{"formula": "HgPbS2", "sg": "No. 115", "case": "at 1 GPa", "xc": "HSE", "computed energy band gap [eV]": 1.19}
{"formula": "BaSrTe2O6", "sg": "No. 148", "xc": "HSE", "computed energy band gap [eV]": 4.97}
{"formula": "HfV3N2", "sg": "No. 38", "xc": "GGA-PBEsol", "computed energy band gap [eV]": 0.00}
{"formula": "GeO (germanous oxide)", "sg": "No. 198", "xc": "rSCAN", "computed energy band gap [eV]": 2.99}
{"formula": "Ti2TaCd", "sg": "No. 225", "xc": "MS-B86bl", "computed energy band gap [eV]": 0.00}
{"formula": "In3AlAs2Sb2", "sg": "No. 156", "xc": "optB88-vdW", "computed energy band gap [eV]": 0.00}
{"formula": "ZrV4W", "sg": "F-43m", "case": "at 3 GPa", "xc": "LDA", "computed energy band gap [eV]": 0.00}
{"formula": "Cs2AuAs", "sg": "No. 63", "xc": "WC", "computed energy band gap [eV]": 0.83}
{"formula": "4H-SnS2", "sg": "P63mc", "case": "+4.5% biaxial strain in the (0001) plane, other dimensions held", "xc": "evGW0@r²SCAN", "computed energy band gap [eV]": 2.16, "lab value": "unstrained SnS2 (4-layer polytype, P63mc): band gap = 2.22 eV (optical absorption)"}
{"formula": "In4SbP3", "sg": "Cm", "xc": "r²SCANh", "computed energy band gap [eV]": 0.59}
{"formula": "B2 iron monosilicide", "case": "at 9 GPa", "xc": "HSE", "computed energy band gap [eV]": 0.00, "lab value": "FeSi (B20 (ε), P213) at ambient pressure: band gap = 0.05 eV"}
{"formula": "La2Zn2AsSbO2", "sg": "No. 99", "case": "+2.4% biaxial strain in the (001) plane", "xc": "LDA", "computed energy band gap [eV]": 0.00}
{"formula": "SrLa2SnO6", "sg": "No. 148", "case": "-1.5% uniaxial strain along [11-20]", "xc": "r²SCAN", "computed energy band gap [eV]": 4.42}
{"formula": "SrPdAu4", "sg": "Amm2", "xc": "GGA-PBEsol", "computed energy band gap [eV]": 0.00}
{"formula": "TlPF4", "sg": "No. 5", "xc": "r²SCANh", "computed energy band gap [eV]": 5.14}
{"formula": "HgZn2S3", "sg": "No. 5", "xc": "HSE", "computed energy band gap [eV]": 2.24}
{"formula": "TaNi2B4", "sg": "No. 71", "xc": "LAK", "computed energy band gap [eV]": 0.00}
{"formula": "SrLiO2", "sg": "P4/mmm", "case": "on the lattice of SrAgO2", "xc": "HSE", "computed energy band gap [eV]": 0.00}
{"formula": "PdAgO2", "sg": "No. 10", "xc": "HSE", "computed energy band gap [eV]": 1.33}
{"formula": "Cd2Si3GeO10", "sg": "P-1", "xc": "PBEsol+D3", "computed energy band gap [eV]": 2.79}
{"formula": "Al4P3As", "sg": "No. 38", "case": "on the lattice of Ga4P3As", "xc": "PBE0", "computed energy band gap [eV]": 2.71}
{"formula": "Zr8AgAuIn2", "sg": "No. 12", "xc": "optB86b-vdW", "computed energy band gap [eV]": 0.00}
{"formula": "K2TeBr4", "sg": "No. 139", "xc": "HSE", "computed energy band gap [eV]": 2.63}
{"formula": "Au2HgSiS3Te", "sg": "No. 8", "case": "+1.5% biaxial strain in the (001) plane", "xc": "SCAN+rVV10", "remark": "doubtful: the gap is so narrow that the bands may be crossed or inverted", "computed energy band gap [eV]": 0.14}
{"formula": "wurtzite magnesium telluride", "sg": "No. 186", "case": "+3% biaxial strain in the (0001) plane", "xc": "B1WC", "computed energy band gap [eV]": 2.99, "lab value": "unstrained MgTe (β, wurtzite, P63mc): band gap = 3.49 eV (direct)"}
{"formula": "LaSc2Al3", "sg": "P4/mmm", "xc": "rMS-RPBEl", "computed energy band gap [eV]": 0.00}
{"formula": "Al3PAs2", "sg": "No. 119", "xc": "GGA-PBEsol", "computed energy band gap [eV]": 1.33}
{"formula": "SnGeSTe", "sg": "No. 8", "xc": "HSE", "computed energy band gap [eV]": 0.69}
{"formula": "CdZnSeTe", "sg": "No. 160", "case": "+1.6% biaxial strain in the (10-10) plane, other dimensions held", "xc": "LDA", "computed energy band gap [eV]": 0.54}
{"formula": "RbKZnSn", "sg": "No. 11", "case": "+2.4% biaxial strain in the (001) plane", "xc": "HSE", "remark": "doubtful: the k-points may have missed a band edge, or a crossing of bands", "computed energy band gap [eV]": 0.72}
{"formula": "spinel dimagnesium silicate", "case": "-3% uniaxial strain along [111]", "xc": "GLLB-SC", "computed energy band gap [eV]": 8.80, "lab value": "unstrained Mg2SiO4 (forsterite, Pnma): optical gap = 7.5 eV (single crystal, onset of absorption, possibly excitonic, band gap may be higher, optical transmission)"}
{"formula": "RbB2NbO6", "sg": "R-3", "xc": "HSE", "computed energy band gap [eV]": 3.81}